Thermal expansion at 300 K, by material and method

1T-TiS2 (P-3m1). Calculations give 21 10⁻⁶/K with r2SCAN+rVV10. In the lab it is 19.4 10⁻⁶/K (C6 (CdI2 type), along c, 298 K, near-stoichiometric, slightly Ti-rich) and 9.6 10⁻⁶/K (C6 (CdI2 type), along a, 298 K, near-stoichiometric, slightly Ti-rich).

MgCr2O4 (Fd-3m). Calculations give 4.7 10⁻⁶/K with r²SCAN, 4.8 10⁻⁶/K with r2SCAN+U, quasi-harmonic to first order and 5.8 10⁻⁶/K with PET-OMat, quasi-harmonic to first order, on a structure that the potential relaxed and DFT didn't, by a learned potential. In the lab it is 7.9 10⁻⁶/K (298 to 1273 K), 7.16 10⁻⁶/K (298 to 773 K) and 7.2 10⁻⁶/K (spinel, mean value).

karrooite (MgTi2O5). Calculations give 7 10⁻⁶/K with r²SCAN and 7.2 10⁻⁶/K with r2SCAN, quasi-harmonic to first order. In the lab it is 10 10⁻⁶/K (polycrystal, 99.9% dense, 323 to 1273 K, thermomechanical analysis), 8.22 10⁻⁶/K (298 to 773 K) and 10.2 10⁻⁶/K (pseudobrookite, 298 to 873 K, in situ neutron powder diffraction).

Ti3Al (P63/mmc). Calculations give 8.3 10⁻⁶/K with r²SCAN and 7.96 10⁻⁶/K with PBEsol. Measurements give 12 10⁻⁶/K (D0_19).

ilmenite-type MgGeO3 (R-3). Calculations give 7.49 10⁻⁶/K with PBEsol, 7.3 10⁻⁶/K with first-order quasi-harmonic phonons in HSE06 (with r2SCAN's k-mesh correction) and 7.4 10⁻⁶/K with r²SCAN. Measurements give 7.77 10⁻⁶/K (333 K, X-ray powder diffraction).

Cr2N (P-31m). Calculations give 9.1 10⁻⁶/K with r²SCAN. Measurements give 9.36 10⁻⁶/K (hexagonal), 9.41 10⁻⁶/K (293 to 1373 K, porosity 6.1%) and 9.4 10⁻⁶/K (hexagonal).

wurtzite ZnO. Calculations give 4.116 10⁻⁶/K with PET-OMAD-S (machine-learned potential), 3.495 10⁻⁶/K with PBEsol and 3.8 10⁻⁶/K with r²SCAN. In the lab it is 4 10⁻⁶/K (average coefficient), 3 10⁻⁶/K (ceramic, 298 K, 0.5% porosity) and 6.77 10⁻⁶/K (hexagonal, 298 to 1273 K).

HfSiO4 (I41/amd). Calculations give 2.641 10⁻⁶/K with PET-OMAD-S (machine-learned potential), 2.757 10⁻⁶/K with PBEsol and 2.8 10⁻⁶/K with r²SCAN. Measurements give 3.6 10⁻⁶/K (298 to 1573 K, XRD) and 2.77 10⁻⁶/K (polycrystal, 298 K, high-temperature XRD).